First-principles data

Sn8CuCo [C222] by PBEsol → density of states within about 0.2 eV of the Fermi energy 0.467 states/eV per atom
ZrHf3N4 [Pm-3m] by TPSS → density of states within about 0.2 eV of the Fermi energy 0.317 states/eV per atom
rutile titanium(IV) oxide, (100) plane strained biaxially by -1.2% by GFN1-xTB (tight binding) → V/N 9.2 Å3/atom [experimental value: unstrained TiO2 (P42/mnm): volume = 10.40 Å³/atom (diffraction)]
α-FeSO4 [Cmcm], +2.4% uniaxial strain along [100], other dimensions held by PBE → nearest-neighbor distance averaged over all atoms 1.582 Å, shortest bond length from O to its first coordination sphere 1.487 Å, longest O–neighbour distance in the first coordination sphere 1.512 Å
In2Ba [P4/nmm], ε_[110] = -1.5%, uniaxial by PET-OMAD-S (machine-learned potential) → lowest zone-center optical phonon frequency (negative if imaginary) 43.42 cm^-1
lutetium orthotantalate [I-4m2] by WC → calculated lowest direct bandgap 2.894 eV
Cd2Zn3SeTe4 [R3m] by LDA → hole effective mass (harmonic mean over directions) 0.196 m_0
ZnCdTe2 [P-4m2] by PBEsol (remark: without LO-TO splitting) → maximum zone-center phonon frequency (no LO-TO splitting) 171 cm^-1